Computed values

1. MoK2F5 (No. 15): r2SCAN+U maximum local magnetic moment 1.73 Bohr magnetons, μ_0M 0.00 T, E(lowest non-FM order) − E(FM) -2 meV per magnetic atom
2. TaMgLaSrO6 (No. 7): DFT-HSE06 calculated smallest valence-to-conduction band separation at the same k-point 5.83 eV, calculated fundamental gap including spin–orbit effects 5.77 eV
3. Zn3Rh (No. 139): DFT-r2SCAN (remark: the crystal is unstable) reaction energy for release of solid zinc 0.03 eV per Zn atom
4. cubic AlAs: DFT-HSE06 net magnetization 0.00 Bohr magnetons per atom
5. Th2C2As (No. 15): r2SCAN, at 300 K with vibrations r2SCAN volume at 300 K including vibrational effects 20.62 Å3/atom
6. Be2SrN2 (No. 140): r2SCAN+rVV10 net magnetization 0.00 Bohr magnetons per atom
7. Au2Gd5Te (No. 140): r2SCAN, harmonic lowest Γ-point optical phonon frequency (r2SCAN, negative if imaginary) 41 cm-1, highest Γ-point phonon frequency without LO-TO splitting (r2SCAN) 121 cm-1, lowest cell-doubling phonon frequency (r2SCAN, negative if imaginary) 29 cm-1, r2SCAN most negative phonon frequency (0 if no imaginary modes) 0 cm-1, r²SCAN maximum phonon frequency ω_max 122 cm-1, r²SCAN mean phonon frequency 79 cm-1
8. alpha-GaPO4 (P3121): DFT-r2SCAN net magnetization 0.00 Bohr magnetons per atom
9. K8Sb2Se (No. 156): DFT-r2SCAN bulk modulus 14 GPa
10. BiAuCa (No. 216): DFT-r2SCAN atomic volume 27.4 Å3/atom [lab value: volume 26.80 Å³/atom (diffraction)]
11. Tc2Th2C3 (No. 12): DFT-r2SCAN net magnetization 0.00 Bohr magnetons per atom
12. ZnBa2Si2O7 (No. 15): an optimally tuned hybrid (PBE-based, with a spin-orbit correction) calculated E_g^dir − E_g (optimally tuned hybrid) 0.15 eV
13. Pd3Mn2 (No. 139): r2SCAN with spin-orbit coupling, self-consistent magnetic anisotropy energy density K calculated self-consistently with r²SCAN -0.72 MJ/m³, self-consistent r2SCAN magnetic anisotropy energy per magnetic atom -0.166 meV
14. AgBO2 (No. 9): DFT-HSE06 calculated electronic band gap 2.77 eV
15. In3Ir2Ba(20-21) (No. 191): r2SCAN+rVV10 workfunction 3.38 eV
16. AlSrIO6(10-11) (No. 149): DFT-r2SCAN (remark: may be polar) surface energy 1.27 J/m²
17. Mn11Cu7O24 (No. 1): r2SCAN+U atomic volume 10.4 Å3/atom
18. ZrAsTe (No. 71): r2SCAN+rVV10 bulk modulus 88 GPa
19. GaCo4Fe7 (No. 2): DFT-r2SCAN bulk modulus 183 GPa
20. Ga3Co8Fe4Ge (No. 166): DFT-r2SCAN atomic volume 11.4 Å3/atom
21. half-Heusler CdLiP(331) (No. 216): DFT-r2SCAN surface energy 0.66 J/m²
22. GeIrO4(100) (No. 65): DFT-r2SCAN workfunction 6.11 eV
23. Ag2CaS2 (No. 164): DFT-HSE06 calculated smallest valence-to-conduction band separation at the same k-point 1.86 eV
24. SnB4O7 (Pmn21), (100) surface: DFT-r2SCAN surface energy 0.67 J/m²
25. Al2AsP (No. 122), temperature: 300: PET-OMAD, anharmonic (SCPH), static frequency at 300 K, on a structure that the potential relaxed and DFT didn't static-limit frequency of the softest q = 0 optical phonon at 300 K from SCPH with a machine-learned force field 100 cm-1
26. Ta2V2C3 (C2/m): DFT-r2SCAN density ρ 10.51 g/cm3, energy relative to the most stable decomposition products 2 meV/atom, atomisation energy per atom 7.55 eV atom⁻¹, density of states at the Fermi energy 0.50 per eV per atom
27. Mn5O8(100) (No. 12): r2SCAN+U ionization potential (IP) 4.75 eV
28. BaPtAs2 (Cmcm), (001) surface: r2SCAN+rVV10 surface energy 0.83 J/m²
29. Ba3MgO4 (Amm2): DFT-r2SCAN net magnetization 0.00 Bohr magnetons per atom
30. α-Ta5Si3 (No. 140): DFT-PBEsol density ρ 13.15 g/cm3, energy relative to the most stable decomposition products -58 meV/atom, density of states at the Fermi energy 0.36 per eV per atom [lab value: density 13.06 g/cm³ (X-ray)]
31. KSbO3-type Ir3Bi3O11: DFT-r2SCAN bulk modulus 153 GPa
32. InNaK2As2 (No. 72): r2SCAN+rVV10 atomic volume 28.7 Å3/atom [lab value: volume 29.26 Å³/atom (diffraction)]